Q: What does r2SCAN give for tetragonal Ti$_2$NbO$_6$ in P4$_2$/mnm, No. 136?
A: The calculated energy band gap is 0.00 eV.

Task: estimate the r2SCAN result for BaAl2O4 in P6322.
Answer: mean atomic volume 14.9 A^3/atom
Experiment gives it a volume of 14.82 Å³/atom (diffraction).

Q: What does phonons alone in r²SCAN, at 300 K give for tetragonal Y$_2$RuCd in P4/mmm, No. 123?
A: The r2SCAN electron mean free path at 300 K, including any spin-orbit correction is 6.8 nm and the phonon contribution to the electrical resistivity at 300 K at the r2SCAN level, with any spin-orbit coupling (SOC) correction included is 20.02 micro-ohm cm.

Task: estimate the r2SCAN result for tetragonal HfW$_7$ in P4/mmm, No. 123.
Answer: avg. imaginary dielectric constant from band-to-band transitions (800–2500 nm) 37.0, mean absorption cross section per unit volume of a small sphere in water at wavelengths from 700 to 1350 nm 4.3 μm² per μm³ and mean absorption cross section per unit volume of a small sphere in water at wavelengths from 400 to 700 nm 11.5 μm² per μm³

Task: estimate the r²SCAN+rVV10 result for orthorhombic PdSeS in P2$_1$2$_1$2$_1$, No. 19.
Answer: lattice thermal conductivity κ$_a$ at 300 K from r2SCAN BTE calculations 16.67 W/m·K, b-axis lattice thermal conductivity at 300 K from the Boltzmann transport equation with r2SCAN 19.90 W/m·K, c-axis lattice thermal conductivity at 300 K from the Boltzmann transport equation with r2SCAN 2.16 W/m·K, cutoff MFP giving half of the total lattice thermal conductivity at 300 K by the BTE with the r2SCAN meta-GGA 78.6 nm, average lattice thermal conductivity κ$_L$ at 300 K without isotope scattering (Boltzmann transport equation, r2SCAN) 13.42 W/m·K and relative weight of four-phonon processes in the scattering of heat-conducting phonons at 300 K (r2SCAN Boltzmann transport) 10.0 %

Task: estimate the r2SCAN result for the hexagonal TiMnSn$_4$(0001) surface in P6$_2$22, No. 180.
Answer: surface energy 0.74 J/m^2

Task: estimate the Boltzmann equation in r²SCAN+U result for MgCoZr(PO4)3 in R3c (remark: without scattering by spins).
Answer: ratio of κ$_{ph}$ along the most conductive direction to that along the least conductive (300 K, Boltzmann equation, r²SCAN+U) 1.19, smallest principal value of the lattice thermal conductivity tensor at 300 K from the Boltzmann transport equation with r²SCAN+U 1.27 W/m·K and mean phonon thermal conductivity κ$_{ph}$ at 300 K calculated using r2SCAN with a Hubbard U correction 1.43 W/m·K

Q: What does r2SCAN give for orthorhombic BiO(PO$_4$) in P2$_1$2$_1$2$_1$, No. 19?
A: The G-modulus is 41 GPa and the elastic modulus (E) is 97 GPa.

Q: What does Boltzmann equation in the hybrid HSE06+D3 give for alpha-Hg$_2$MoO$_4$ (temperature: 300)?
A: The average lattice thermal conductivity at 300 K from the Boltzmann transport equation (HSE06) is 1.96 W/m·K, the lowest directional lattice thermal conductivity at 300 K from the Boltzmann transport equation with HSE06 is 0.85 W/m·K, the HSE06 Boltzmann-transport lattice thermal conductivity anisotropy (highest/lowest direction) at 300 K is 4.21, the average phonon broadening relative to mode frequency at 300 K from the BTE with the HSE06 hybrid functional is 3.41 % and the off-diagonal share of the lattice thermal conductivity at 300 K in an HSE06 BTE calculation is 9.79 %.

Q: What does PBEsol give for the monoclinic Sr$_2$Au$_3$Bi(10$\bar{1}$) surface in P2$_1$/m, No. 11?
A: The surface energy is 0.57 J/m^2.

Task: estimate the r2SCAN result for the (10-13) surface of CaHgSn in P63mc.
Answer: surface energy 0.74 J/m^2

Q: What does r²SCAN+rVV10 give for hexagonal Ti$_7$Nb$_3$Ga$_3$Sb$_3$ in P$\bar{6}$2m, No. 189?
A: The mean atomic volume is 17.5 A^3/atom.

Q: What does r2SCAN give for orthorhombic Li$_{13}$Ag$_3$ in Amm2, No. 38?
A: The calculated energy band gap is 0.00 eV.

Task: estimate the r²SCAN+DMFT at 600 K with no U on the anions, paramagnetic, from the conductivity under 0.5 eV result for Ti3SnN2 in P63/mmc.
Answer: DMFT plasma frequency from the optical conductivity below 0.5 eV 4.65 eV

Q: What does r2SCAN give for tetragonal AgHg$_2$GaS$_4$ in I$\bar{4}$2m, No. 121?
A: The D$_{calc}$ is 6.19 g/cm3, the E$_{hull}$ (compound itself excluded from the hull) is 18 meV atom⁻¹ and the cohesive energy E$_c$ is 2.73 eV atom⁻¹.

Q: What does PBEsol give for HfZr3 in P63/mmc?
A: The enthalpy of formation is 0.00 eV atom⁻¹.

Q: What does PBEsol give for the orthorhombic Nb$_4$Cr$_2$Si$_5$(001) surface in Ibam, No. 72 (spin-paired calculation)?
A: The surface energy is 2.33 J/m^2.

Q: What does r²SCAN+U give for monoclinic CuMnO$_2$ (remark: without scattering by spins)?
A: The lattice thermal conductivity along the a axis at 300 K from the Boltzmann transport equation with r2SCAN+U is 10.48 W/m·K, the b-axis κ$_L$ at 300 K from the phonon BTE with r2SCAN+U is 28.98 W/m·K, the phonon thermal conductivity in the c direction at 300 K from the BTE with r2SCAN+U force constants is 30.49 W/m·K, the phonon thermal conductivity κ$_{ph}$ in the direction where it is highest, from the Boltzmann equation with r2SCAN+U at 300 K is 31.23 W/m·K and the r2SCAN+U BTE mean phonon thermal conductivity at 300 K neglecting phonon-isotope scattering is 23.75 W/m·K.

Task: estimate the r2SCAN result for tetragonal AgInSnSe$_4$ in I$\bar{4}$, No. 82.
Answer: high-frequency dielectric constant ε$_∞$ (r2SCAN) 7.43

Task: estimate the Boltzmann equation in r²SCAN, with Sr's mass set to 137.3 result for orthorhombic SrY$_2$O$_4$ in Pnma, No. 62 (temperature: 600, mass of: Sr, mass: 137.3).
Answer: orientation-averaged phonon thermal conductivity at 600 K from the Boltzmann transport equation using r²SCAN and a modified mass for one element 2.14 W/m·K, maximum directional κ$_L$ at 600 K from the r2SCAN phonon Boltzmann transport equation with one element's mass modified 3.35 W/m·K, lattice thermal conductivity along the least conductive direction at 600 K (BTE, r2SCAN, one element's atomic mass modified) 1.44 W/m·K, lattice thermal conductivity anisotropy κ$_{max}$/κ$_{min}$ at 600 K with one element's mass changed (BTE, r2SCAN) 2.32, direction-averaged κ$_L$ at 600 K without isotope scattering (r2SCAN phonon BTE, modified atomic mass for one element) 2.14 W/m·K and mean relative phonon linewidth at 600 K (BTE, r2SCAN, one element's mass changed) 5.55 %

Task: estimate the r2SCAN result for wurtz-stannite Ag$_2$CdGeS$_4$ (remark: without LO-TO splitting).
Answer: highest Γ-point phonon frequency 383 1/cm

Task: estimate the r2SCAN result for the (110) surface of RuGe2 in C2/m.
Answer: surface energy 1.31 J/m^2

Q: What does perturbation theory (r²SCAN) give for rhombohedral ordered In$_{0.5}$Ga$_{0.5}$As$_{0.5}$P$_{0.5}$ in R3m, No. 160?
A: The optical dielectric constant (AMSET input) is 11.2.

Task: estimate the HSE06 result for Rb2LaCl5 in Pnma.
Answer: calculated smallest direct band-gap energy E$_g$,dir 6.42 eV